{"compound": "ordered Cd0.25Zn0.75Te", "space_group": "P-43m", "method": "PBEsol", "K_0 [GPa]": 48}
{"compound": "Li8GeO6", "space_group": "R-3", "method": "SevenNet-0+D3(BJ) (machine-learned potential)", "K_0 [GPa]": 111}
{"compound": "rock salt lanthanum monoxide", "space_group": "Fm-3m", "method": "AM05", "K_0 [GPa]": 137}
{"compound": "aluminum nitride (AlN)", "method": "LDA", "K_0 [GPa]": 211, "measured": "bulk modulus 210 GPa (wurtzite, 300 K)"}
{"compound": "Co1 Ni1 Ru2 Si8", "space_group": "R-3m", "method": "SevenNet-0 (machine-learned potential)", "K_0 [GPa]": 149}
{"compound": "Co1 Fe1 Pt6", "space_group": "I4/mmm", "method": "MACE-MPA-0 (machine-learned potential)", "K_0 [GPa]": 250}
{"compound": "Ba5 Ge3 H1", "space_group": "I4/mcm", "method": "PET-OMAD-S (machine-learned potential)", "K_0 [GPa]": 24}
{"compound": "simple cubic tin", "method": "PBE", "K_0 [GPa]": 47, "measured": "Sn (I41/amd): bulk modulus 52.3 GPa"}
{"compound": "Pt1 S4 Zr1", "space_group": "P2/m", "method": "MACE-MPA-0+D3(BJ) (machine-learned potential)", "K_0 [GPa]": 51}
{"compound": "Mg1 Pb1 Se1 Te1", "space_group": "R3m", "method": "PBE", "K_0 [GPa]": 45}
{"compound": "Ag1 Lu1 O12 V4", "space_group": "P-1", "method": "MACE-MPA-0 (machine-learned potential)", "K_0 [GPa]": 76}
{"compound": "K2 O6 Sb1 Ta1", "space_group": "Fm-3m", "method": "PBEsol", "K_0 [GPa]": 182}
{"compound": "As1 Ga2 In1 Sb2", "space_group": "Cm", "method": "PET-MAD-S 1.6 (machine-learned potential)", "K_0 [GPa]": 50}
{"compound": "Cd3 S1 Se5 Zn3", "space_group": "P3m1", "method": "MACE-MPA-0+D3(BJ) (machine-learned potential)", "K_0 [GPa]": 56}
{"compound": "ordered Mg0.8Zn0.2O", "space_group": "I4/m", "method": "PBE+D3(BJ)", "K_0 [GPa]": 157}
{"compound": "As4 B3 Ga1", "space_group": "Pmm2", "method": "SevenNet-0 (machine-learned potential)", "K_0 [GPa]": 100}
{"compound": "Na4Au3", "space_group": "Cmmm", "method": "MACE-MPA-0 (machine-learned potential)", "K_0 [GPa]": 23}
{"compound": "Al2 In4 P1 Sb5", "space_group": "P3m1", "method": "SevenNet-0 (machine-learned potential)", "K_0 [GPa]": 42}
{"compound": "PbBrI", "space_group": "F-43m", "system": "at 4 GPa", "method": "PBEsol", "K_0 [GPa]": 51}
{"compound": "Ag1 Bi1 Li2", "space_group": "Fm-3m", "system": "lattice parameters set to Li2AgSn values", "method": "LDA", "K_0 [GPa]": 85}
{"compound": "Cd7 Sn1", "space_group": "P4/mmm", "method": "LDA", "K_0 [GPa]": 77}
{"compound": "wurtzite InP", "space_group": "P63mc", "method": "SevenNet-l3i5 (machine-learned potential)", "K_0 [GPa]": 60, "measured": "InP (F-43m): bulk modulus 71 GPa (from measured elastic constants)"}
{"compound": "Ca3NAs", "space_group": "Pm-3m", "method": "PBEsol", "K_0 [GPa]": 66}
{"compound": "L21 AuAgZn2", "method": "PBEsol", "K_0 [GPa]": 130}